DFT results

Formula	Space group	System	Method	Remark	Incompressibility [GPa]	observed
FeOCl	Pmmn	-	r²SCAN0	-	33	bulk modulus = 45 GPa (FeOCl type, 6 K, XRD equation of state)
θ-CuAl2	I4/mcm	-	r2SCAN	-	114	bulk modulus = 117 GPa (powder, equation of state fit)
face-centered cubic Rh	-	-	RPBE	-	240	bulk modulus = 266.5 GPa (300 K)
2H-SnS2	-	-	optB88-vdW	-	34	bulk modulus = 29 GPa (berndtite, single crystal, linear P-V fit to 5 GPa, static compression)
NaClO3	P213	-	revTPSS	-	21	bulk modulus = 25.6 GPa (298 K, adiabatic)
W5B21	P63/m	-	PBE+D3	-	295	-
zircon-type ErVO4	-	-	SCAN	-	155	bulk modulus = 136 GPa (from Brillouin-scattering elastic constants)
BeTe	F-43m	-	PBE+D3	-	62	bulk modulus = 66.8 GPa
CeRhIn5	P4/mmm	-	PBEsol, Reuss's bound at 300 K, on the crystal relaxed again in that	-	76	bulk modulus = 82.5 GPa (tetragonal HoCoGa5 type, single crystal, 300 K, resonant ultrasound spectroscopy)
zircon-type HoVO4	-	-	HSE06+D3	-	153	bulk modulus = 143 GPa (powder, high-pressure X-ray diffraction in argon)
Ti2GeC MAX phase	-	-	PBE	-	155	bulk modulus = 211 GPa (MAX phase)
Au	Fm-3m	-	r²SCAN, Reuss's bound at 300 K	-	139	bulk modulus = 172 GPa
forsterite (Mg2SiO4)	-	-	B3LYP	-	125	bulk modulus = 128 GPa (forsterite, adiabatic)
eskolaite (Cr2O3)	-	-	r²SCAN0	-	253	bulk modulus = 224 GPa (corundum)
Ca2N	R-3m	-	vdW-DF2	-	34	bulk modulus = 45 GPa (synchrotron powder XRD in a diamond-anvil cell at room temperature)
rock-salt RbI	Fm-3m	-	optB86b-vdW	-	12	bulk modulus = 11.1 GPa (300 K)
CdSiP2	I-42d	geometry optimized with r2SCAN	AFQMC, under hydrostatic pressure	in a supercell of 8 atoms, carried to the infinite crystal by the RPA	89	bulk modulus = 97 GPa (chalcopyrite)
NaBrO3	P213	-	HSE06+D3	-	34	bulk modulus = 30.8 GPa (298 K, adiabatic)
α-BeH2	Ibam	-	vdW-DF-cx	-	26	-
rock-salt NaBr	-	-	revPBE+D3	-	23	bulk modulus = 19.9 GPa (298 K)
NbSe3	P21/m	-	optB86b-vdW	-	45	-
Ba2YCu3O7	Pmmm	-	r²SCAN+D3	-	132	bulk modulus = 103 GPa (oxygen-deficient O7-δ, high-pressure X-ray diffraction)
NaCl-type SrSe	-	-	r2SCAN	-	45	bulk modulus = 45 GPa (powder, high-pressure X-ray diffraction)
Lu	P63/mmc	-	revPBE	-	44	bulk modulus = 48 GPa (polycrystal, 298 K)